Calculated properties

1. CuGaAs2Se6 [P-31c], on the lattice of CuGaP2Se6: LDA calculated band gap 0.00 eV
2. Y3GaSe2 [Immm], at 6 GPa: r2SCAN lattice constant a 3.910 Å, lattice constant b 5.686 Å, lattice constant c 12.39 Å, density 5.962 g/cm³, mean distance to the nearest neighbour 2.835 Å, shortest distance from Se to its first shell of neighbours 2.841 Å
3. CoPtCu5 [Cm], biaxial ε∥ = +1%, (001) plane: vdW-DF-cx net moment 0.23 μB per atom
4. Cu6SnWS8 [F-43m]: r2SCAN hole mass (harmonic mean over directions) 0.505 m_e
5. Ag3TeSe4 [Cmmm]: OFR2 (remark: doubtful) density of states within about 0.4 eV of the Fermi level 0.467 states/eV per atom
6. C22H8S6 [P-1]: r2SCAN+D3(BJ) volume 11.9 Å³ per atom [experiment: volume = 12.17 Å³/atom (298 K, diffraction)]
7. Na4AlGaF10 [C2/m], sheared by +5.4% between the [100] and [010] axes: LDA calculated smallest direct gap 5.680 eV
8. HfFe6Ge4Si2 [P6/mmm]: PET-OMat-S (machine-learned potential) lowest optical phonon at the zone centre (negative if imaginary) 85.41 cm⁻¹
9. TaCo [P4/nmm]: RPA@PBEsol (remark: doubtful: it includes the strain energy of another functional's geometry) energy of formation -0.01 eV per atom
10. Ca4RuO6 [R-3c]: r2SCAN lattice constant a 9.376 Å, lattice constant c 11.09 Å, density 4.216 g/cm³, mean distance to the nearest neighbour 2.148 Å, shortest distance from O to its first shell of neighbours 2.016 Å, longest distance from O to its first shell of neighbours 2.016 Å
11. B2Al2NP3 [P3m1]: SevenNet-0 (machine-learned potential) shear modulus (Hill average) 38.02 GPa, Young's modulus (Hill average) 101.7 GPa, elastic constant C11 136.8 GPa, elastic constant C12 62.28 GPa, elastic constant C13 89.00 GPa, elastic constant C33 231.7 GPa
12. CdTe [P42/mnm], sheared by +1.12% between the [001] and [110] axes: BLYP mean electron mass 0.07 electron masses [experiment: unstrained CdTe (phase not stated): electron mass = 0.096 m_e (zone-centre band edge, estimated for 0 K)]
13. Mg5Se4Te [I4/mmm]: WC (remark: doubtful) hole mass (harmonic mean over directions) 0.338 m_e
14. Sn3Ge4Si3 [Imm2]: r2SCAN volume 25.4 Å³ per atom
15. MoCoPt2 [Pmm2], spiral magnetic structure, 90° turn angle: r2SCAN (remark: doubtful) energy relative to the parallel start 16.81 meV per Co atom
16. Y3Ru2Zn4 [C2/m], biaxial ε∥ = +1%, (001) plane: optB88-vdW density of states within about 0.2 eV of the Fermi level 0.606 states/eV per atom